Calculated properties

MACE-MPA-0 (machine-learned potential) predicts that Ru$_{2}$Cu (space group I4/mcm) has a ΔE$_{f}$ of 0.47 eV per atom.
DFT (r2SCAN) predicts that a freestanding sheet of Sn$_{2}$ZrTe$_{4}$Se$_{2}$ has a ΔE$_{f}$ of -0.50 eV per atom.
Tersoff (force field) predicts that 4H-Ge (space group P63/mmc) (at 3 GPa) has a volume per atom of 21.8 A^3/atom. Measurements on Ge (Fd-3m) at ambient pressure find a volume of 22.64 Å³/atom (298 K, diffraction).
PET-MAD-S 1.6 (machine-learned potential) gives SnGe (space group Imm2) (+2.4% biaxial strain in the (100) plane) a volume per atom of 30.0 A^3/atom.
bond-order (force field) gives CdZnTe2 (space group P-4m2) (-3% biaxial strain in the (001) plane) a volume per atom of 29.8 A^3/atom.
DFT (PBEsol) gives YCoNi$_{4}$ (space group Cmmm) a N(E) within ~0.2 eV of E$_{F}$ of 1.168 states/eV per atom, a spin polarisation of the electronic states near the Fermi level of -55.90 % and a maximum local spin moment of 1.370 Bohr magnetons.
DFT (r2SCAN) gives Nb2O5 (space group Pmmn) (+1.5% biaxial strain in the (010) plane) a unit-cell edge length a of 3.878 angstrom, a b lattice parameter of 12.78 angstrom, a c of 4.029 angstrom, a theoretical density of 4.422 g/cm3, an average nearest-neighbor distance of 1.858 angstrom and a distance from oxygen to the closest atom in its first coordination shell of 1.771 angstrom. As measured, unstrained Nb2O5 (monoclinic) has a density of 4.6 g/cm³.
PET-OMat-S (machine-learned potential) gives MoO3 (space group Pm-3m) a lowest zone-centre optic mode frequency (negative when imaginary) of -319.0 1/cm.
GFN1-xTB (tight binding) predicts that HfSi$_{4}$C$_{5}$ (space group P3m1) has a volume per atom of 12.3 A^3/atom.
DFT (PBE) gives AgCuNiIn (space group F-43m) (remark: without LO-TO splitting) a highest Γ-point phonon frequency of 175 1/cm.
WC predicts that filled skutterudite LaFe$_{4}$P$_{12}$ ((001)-plane biaxial strain: +2.25%) has a calculated band gap of 0.00 eV. Experiment gives unstrained LaFe4P12 (LaFe4P12 type, Im-3) a band gap of 0 eV (a metal, no gap).
LDA (VWN) predicts that germanium carbide (space group P3m1) has a calculated direct band gap of 3.107 eV.
PBE0@PBE gives SnGeSeTe (space group R3m) (+1% biaxial strain in the (11-20) plane) a calculated direct band gap of 1.135 eV.
DFT (PBE) predicts that TiCrCo$_{2}$B$_{2}$ (space group P-62m) has a net magnetization of 0.17 μB/atom.
rev-vdW-DF2 predicts that TaNbW$_{2}$Se$_{8}$ (space group Pmm2) ((010)-plane biaxial strain: -0.8%) has a N(E) within ~0.4 eV of E$_{F}$ of 0.389 states/eV per atom, an E$_{strain}$ of 1.901 meV atom⁻¹ and an avg. in-plane stress (+ = tension) of -1.698 GPa.
DFT (PBEsol) gives silica (space group Fddd) a calculated direct band gap of 5.554 eV. As measured, SiO2 (P42/mnm) has an optical gap of 8.75 eV (single crystal, 290 K, optical absorption threshold).